At the GGA-PBE level, 1T-NiTe₂ shows an a of 3.892 Å and a lattice constant c of 5.332 Å. In experiments on it, a = 3.869, c = 5.308 Å (melonite, cadmium iodide type).
According to SCAN, beta-GaS (P63/mmc) has an a of 3.591 Å and a lattice constant c of 15.999 Å. In experiments on GaS (P63/mmc), a = 3.585 Å (GaS type).
According to PBE0, alpha-Li₃N has an a of 3.596 Å and a lattice constant c of 3.840 Å. As measured, it has a = 3.658, c = 3.873 Å (time-of-flight powder neutron diffraction).
According to r2SCAN+D3, orthorhombic CdEuGeSe₄ (Ama2) has an a of 10.653 Å, a unit cell dimension b of 10.522 Å and a lattice constant c of 6.691 Å. In experiments on CdEuGeSe4 (Ama2), a = 10.752, b = 10.627, c = 6.674 Å (293 K, X-ray diffraction, on the paper's own axes).
At the DFT-LDA level, cubic Rh₃Nb (Pm3̄m) shows an a of 3.820 Å. Experiment gives Rh3Nb (Pm-3m) a = 3.865 Å (diffraction).
At the revPBE+D3 level, orthorhombic Zn₂Ca (Imma) shows an a of 4.496 Å, a unit cell dimension b of 7.176 Å and a lattice constant c of 7.357 Å. Measurements on it find a = 4.591, b = 7.337, c = 7.667 Å (on the paper's own axes).
According to HSE06+D3, monoclinic InCdCsTe₃ (C2/c) (remark: it relaxed far from the starting structure) has an a of 12.411 Å, a unit cell dimension b of 12.411 Å, a lattice constant c of 24.064 Å and an angle between the a and c axes of 100.36 °.
At the HSE level, double perovskite TaYbBa₂O₆ shows an a of 8.396 Å. Experimentally, TaYbBa2O6 (Fm-3m) has a = 8.39 Å (diffraction).